At the PET-OMat-S (machine-learned potential) level, cubic LaLuAl2O6 (Fm-3m) shows a volume of 10.5 Å^3/atom.
At the r²SCAN level, A15 W shows a density ρ of 18.85 g/cc, an average nearest-neighbor distance of 2.605 Å, a unit cell dimension a of 5.060 Å and a shortest interatomic distance involving W of 2.530 Å. As measured, it has a density of 19 g/cm³ (β (A15)) and a = 5.04 Å (β (A15), unstable phase).
At the RPBE level, orthorhombic SrCdPCl (Pmm2) shows a volume of 29.0 Å^3/atom.
According to LDA, orthorhombic CrO3 (Ama2) (+1.6% (010) biaxial strain) (remark: doubtful) has a hole eff. mass (directional harmonic avg.) of 2.511 m0.
According to PET-MAD-S 1.6 (machine-learned potential), monoclinic LiNbO3 (P2_1/c) has a volume of 12.0 Å^3/atom. Experiment gives LiNbO3 (R3c) a volume of 10.62 Å³/atom (300 K, diffraction).
According to PET-OMat-S (machine-learned potential), rhombohedral ZnSnSeTe (R3m) has a volume of 31.9 Å^3/atom.
At the GGA-PBEsol level, orthorhombic ordered In0.75Al0.25P (Pmm2) shows a density ρ of 4.282 g/cc, an average nearest-neighbor distance of 2.454 Å, a unit cell dimension a of 4.082 Å, a unit-cell parameter b of 8.169 Å, a unit-cell edge length c of 5.761 Å and an average nearest-neighbor distance at the 4-coordinate P site of 2.501 Å.
According to GGA-PBE, BCT-ZnO (+2% strain along [001], no Poisson relaxation) (remark: without LO-TO splitting) has a highest optical phonon frequency at Γ of 531 cm^-1. When unstrained ZnO (P63mc) is measured, the highest zone-centre phonon is 551.7 cm⁻¹ (single crystal, 10 K, inelastic neutron scattering).
According to LDA, Na2MgZn (P63/mmc) (on the lattice of Na2MgCd) has a D(E) averaged from about 0.2 eV below to about 0.2 eV above E_F of 0.495 states/eV per atom.
According to RPBE, orthorhombic ordered Zr0.25Ti0.75O2 (Cmmm) has a hole eff. mass (directional harmonic avg.) of 2.784 m0.
According to PW91, monoclinic ordered In0.375Ga0.625N (Pm) has a CBM effective mass of 0.08 m0.
At the GGA-PBE level, tetragonal ordered Sc0.5In0.5N (P4/mmm) ([001] axis strained uniaxially by +2%) shows a total energy per atom referenced to zero strain of 3.076 meV/atom and a uniaxial stress (tension positive) of 3.744 GPa.
At the GFN1-xTB (tight binding) level, monoclinic GeSi2 (Cm) ([001] axis strained uniaxially by +1.5%) shows a total energy per atom referenced to zero strain of 1.395 meV/atom and a uniaxial stress (tension positive) of 1.329 GPa.
According to B3LYP, 2H-WSe2 (P6_3/mmc) ([0001] axis strained uniaxially by -1.2%) has a calculated energy gap of 1.76 eV. Experiment gives unstrained WSe2 (2H, P63/mmc) a band gap of 1.2 eV (bulk, indirect).
According to GGA-PBE, rhombohedral ordered Ta0.8Nb0.2C (R-3m) ([0001] axis strained uniaxially by -3%) has a volume of 11.1 Å^3/atom.
At the GGA-PBEsol level, grattarolaite (Fe3PO7) (R3m) (-1.5% (0001) biaxial strain) (remark: not the ground state) shows a lowest ω_opt(Γ) (< 0 if imaginary) of 22.33 cm^-1.
At the PBE+D3 level, cubic CsPbCl3 shows a CBM effective mass of 0.25 m0.
At the r²SCAN level, cubic NbN shows an avg. Fermi velocity v_F of 8.988 10⁵ m/s, a Voigt–Reuss–Hill shear modulus of 127.5 GPa, a polycrystalline Young's modulus (Hill) of 338.3 GPa, a C11 of 678.8 GPa, a C12 of 148.5 GPa and a C44 of 74.30 GPa. Experimentally, it has a shear modulus of 165 GPa (Voigt average of elastic constants measured by neutron scattering), a Young's modulus of 360 GPa (cubic, 298 K), a C11 of 608 GPa (295 K, neutron scattering), a C12 of 134 GPa (295 K, neutron scattering) and a C44 of 117 GPa (295 K, neutron scattering).
At the vdW-DF-cx level, WNbAlN3 (P-62c) (remark: doubtful: it includes the strain energy of another functional's geometry) shows a formation energy of -1.00 eV atom⁻¹.
At the PBE+U level, rhombohedral Co3PO7 (R3m) shows a maximum spin magnetic moment on a single atom of 2.990 μB.
According to PET-MAD-S 1.6 (machine-learned potential), monoclinic Ag5CuSn2 (Pm) (+1.6% (001) biaxial strain) has a total energy per atom referenced to zero strain of 2.343 meV/atom and an average of the two in-plane principal stresses (tension taken as positive) of 1.316 GPa.
At the RPBE level, trigonal InAlPAs (P3m1) shows a volume of 25.5 Å^3/atom.
At the PET-OMAD-S (machine-learned potential) level, TaAg (P4/nmm) (on the lattice of ZrAg) shows a lowest ω_opt(Γ) (< 0 if imaginary) of 91.17 cm^-1.
According to GGA-PBE, monoclinic Sn7S2Se5 (C2/m) has a formation energy of -0.48 eV atom⁻¹.